At the HSE level, Y4Zr3O12 (P1) shows a ΔH_f of -3.69 eV/atom.

According to r2SCAN+rVV10, LiCaN (Pnma) has a ΔH_f of -0.81 eV/atom. Measurements on LiCaN (Pnma) find a formation enthalpy of -217 kJ/mol, or -0.749 eV/atom (powder, high-temperature oxide melt drop solution calorimetry).

According to r2SCAN+rVV10, PtAu2Sn4 (C2/m) has a ΔH_f of -0.27 eV/atom.

According to r²SCAN, TbRhH3 (Cmcm) has a ΔH_f of -0.71 eV/atom.

At the r2SCANh level, Cu16Al15SbSe16S16 (C2) shows a ΔH_f of -0.85 eV/atom.

According to r2SCAN+rVV10, KAuGa3 (I4mm) has a ΔH_f of -0.24 eV/atom.

According to r²SCAN, MAX-phase Sc2GaC has a ΔH_f of -0.62 eV/atom.

According to r²SCAN, UCo5 (R-3m) (spin-restricted) has a ΔH_f of 0.24 eV/atom.